## PtPd3Ca2As3 [Imm2]
DFT-r2SCAN results
formation energy: -0.9 eV per atom

## Pd2BaAsP [I4/mmm]
DFT-r2SCAN results
formation energy: -0.9 eV per atom

## Cs2HgF4 [I4/mmm]
DFT-r2SCAN results
formation energy: -2.4 eV per atom

## AlReSi [I4mm]
r²SCAN+rVV10 results
formation energy: -0.5 eV per atom

## TaIn2S2 [R-3m]
vdW-DF-cx results
formation energy: -0.7 eV per atom

## orthorhombic HfCaO3 [Pnma]
DFT-r2SCAN results
formation energy: -3.7 eV per atom
measured: formation enthalpy -3.687 eV/atom (298 K)

## LiIr(SO4)2 [C2/m]
DFT-r2SCAN results
formation energy: -1.4 eV per atom

## TmAg2Zn [Fm-3m]
DFT-r2SCAN results
formation energy: -0.2 eV per atom

## Al2Th2B9 [I4/mmm]
DFT-r2SCAN results
formation energy: -0.5 eV per atom

## RbRh2P2 [P4/mmm]
r²SCAN+rVV10 results
formation energy: -0.5 eV per atom

## ordered Zr0.5Ti0.5B [Amm2]
DFT-r2SCAN results
formation energy: -0.8 eV per atom

## CuZr2 [I4/mcm]
DFT-r2SCAN results
formation energy: -0.1 eV per atom
measured: CuZr2 (I4/mmm): formation enthalpy -33 kJ/mol, or -0.114 eV per atom (by calorimetry)

## TlCN [R3m]
DFT-r2SCAN results
formation energy: 0.4 eV per atom

## Al2Ti [I4/mmm]
DFT-r2SCAN results
formation energy: -0.3 eV per atom

## SnBaSbH [R3m]
DFT-HSE06 results
formation energy: -0.5 eV per atom

## Ga2Ag7Ti3 [P4/mmm]
r²SCAN+rVV10 results
formation energy: -0.2 eV per atom

## InZrCu2 [Fm-3m]
DFT-PBE results
formation energy: -0.2 eV per atom

## CuSrSeF [P4/nmm]
DFT-r2SCAN results
formation energy: -2.3 eV per atom

## Ir2CeB2C [I4/mmm]
DFT-r2SCAN results
formation energy: -0.7 eV per atom

## pyrite-type CdO2
r²SCAN+rVV10 results
formation energy: -0.7 eV per atom

## HfMgLi2S4 [I-4]
DFT-r2SCAN results
formation energy: -1.6 eV per atom

## YLaPbO2 [C2/m]
r²SCAN+rVV10 results
formation energy: -2.8 eV per atom

## Tc2MoGe [Fm-3m]
DFT-r2SCAN results
formation energy: -0.1 eV per atom

## Lu5PtTe4 [R-3m]
r²SCAN+rVV10 results
formation energy: -1.3 eV per atom